DFT results

AlSH (P-6m2) | HSE06 | computed energy band gap: 0.00 eV
HfMoPt4 (Pmmm) | PBEsol+DMFT | computed energy band gap: 0.00 eV
monoclinic Cd₂OS (Cm) | r2SCAN+D3(BJ)-ATM | computed energy band gap: 0.60 eV
orthorhombic Cs₂SiAs₂ (Ibam) | GW (G0W0 from r2SCAN) | computed energy band gap: 2.14 eV
rhombohedral ZrTi₂Se₆ (R3̄), (0001)-plane biaxial strain: +4.5% | HSE06+D3(BJ) | computed energy band gap: 0.16 eV
orthorhombic PbZnS₂ (Pmn2₁), at the lattice parameters of HgZnS₂ | LDA (remark: doubtful: a control may not isolate what it is meant to, or may not be quite as described) | computed energy band gap: 0.57 eV
monoclinic CsRbAu₂Te₂Se₄ (C2), under uniaxial strain of +1% in the [100] direction, other dimensions fixed | HSE06 | computed energy band gap: 1.74 eV
orthorhombic ScZr₄Zn (Cmmm), at the lattice parameters of ScZr₄Mg | HSE12s | computed energy band gap: 0.00 eV
hexagonal RbZnP (P6₃/mmc), at the lattice parameters of KZnP | LDA | computed energy band gap: 0.82 eV
monoclinic GaScIn₂N₄ (C2/m) | HSE06 | computed energy band gap: 1.97 eV
trigonal Ni₃Al₂Sn (P3̄m1) | LDA | computed energy band gap: 0.00 eV
tetragonal Ca₂PtH₄ (I4/mmm) | HSE06 | computed energy band gap: 0.42 eV
CaLa2SnC (P4/mmm) | r²SCAN | computed energy band gap: 0.00 eV
In2Ga2AsP2Sb (P2), at 0.5 GPa | HSE06 | computed energy band gap: 0.64 eV
orthorhombic GaBNP (Pmc2₁), -1.2% uniaxial strain parallel to [100] | GW (G0W0 from r2SCAN) | computed energy band gap: 1.37 eV
monoclinic Ge₃Si₆C (Cm), +3% uniaxial strain parallel to [001] | HISS | computed energy band gap: 0.83 eV
cubic MgYFe₄ (F4̄3m) | HSE12s | computed energy band gap: 0.00 eV
monoclinic PbSi₅ (C2/m), (001)-plane biaxial strain: -1.2% | B3PW91 | computed energy band gap: 0.90 eV
cubic Si₄GeC₃ (P4̄3m) | r²SCAN | computed energy band gap: 0.00 eV
rhombohedral LiCaRuGa₃ (R3m), (0001)-plane biaxial strain: -0.75% | LDA | computed energy band gap: 0.00 eV
trigonal CdZn₄Te₅ (P3m1), (0001)-plane biaxial strain: +2% | DD-RSH-CAM | computed energy band gap: 2.17 eV
trigonal SnZr₃STe₇ (P3m1), (0001)-plane biaxial strain: -1.2% | M06-SX | computed energy band gap: 0.00 eV
orthorhombic Cu₂In₄BiSbTe₄ (C222) | r2SCAN0 | computed energy band gap: 1.17 eV
tetragonal Rb₂SeCl₄IBr (I4mm), (110)-plane biaxial strain: +2.4% | HSE06 | computed energy band gap: 2.47 eV
cubic SrHfF₆ (Fm3̄m) | HSE06 | computed energy band gap: 9.28 eV
cubic Rh₃Ir (Pm3̄m), +1.5% uniaxial strain parallel to [001] | GAM | computed energy band gap: 0.00 eV
cubic CaYRh₂ (Fm3̄m) | HSE06 | computed energy band gap: 0.00 eV
hexagonal Mg₃CuGa₃Ge₂ (P6̄2m) | PBEsol | computed energy band gap: 0.00 eV
tetragonal MgTi₂Zn (P4mm) | HSEsol+SOC | computed energy band gap: 0.00 eV
tetragonal BiCuSeO (P4/nmm), (001)-plane biaxial strain: -0.75% | HSE06 | computed energy band gap: 1.30 eV [measured: unstrained BiCuSeO (P4/nmm): band gap 0.82 eV (powder, infrared diffuse reflectance)]
trigonal Si₂GeSn (P3m1), under biaxial strain of -3% in the (101̄0) plane, other dimensions fixed | r²SCAN | computed energy band gap: 0.00 eV
CoIrF6 (R-3), at 3 GPa | HISS (remark: doubtful) | computed energy band gap: 2.92 eV